First-principles data

We ran HSE06 on C40 TiSi2 (P6222) and found that its volume is 13.9 A^3/atom. Measurements on TiSi2 (Fddd) find a volume of 14.14 Å³/atom (diffraction). We ran PBEsol on LuInGa (P-6m2) (remark: without LO-TO splitting) and found that its highest-frequency Γ mode without LO–TO splitting is 200 cm⁻¹. When InAl3P2As2 (No. 160) (under an applied pressure of 4 GPa) is calculated with LDA, the volume is 21.3 A^3/atom. We ran HSE06 on Mg2Cu3As (No. 166) and found that its heat of formation is -0.18 eV/atom. We ran r²SCAN on Fe3Co4Ge2 (No. 164) and found that its bulk modulus B0 is 189 GPa. When ordered Ta1.5Nb1.5C2 (No. 38) is calculated with PBEsol, the DOS within ~0.4 eV of EF is 0.425 states/eV per atom, the isotropic shear modulus μ (Hill approximation) is 157.0 GPa, the aggregate Young's modulus Y (VRH) is 399.1 GPa, the highest Γ-point phonon frequency of the simulation cell is 560.9 cm⁻¹, the excess enthalpy over a mechanical mixture of P4/mbm Nb3C2 and P4/mbm Ta3C2 is -1.761 meV atom⁻¹ and the ν_VRH is 0.271. We ran PET-OMat-S (machine-learned potential) on PdAuNiIn (Pmmm) (remark: without LO-TO splitting) and found that its highest-frequency Γ mode without LO–TO splitting is 190 cm⁻¹. We ran LDA on In3AlSbAs3 (Pmm2) and found that its volume is 27.7 A^3/atom.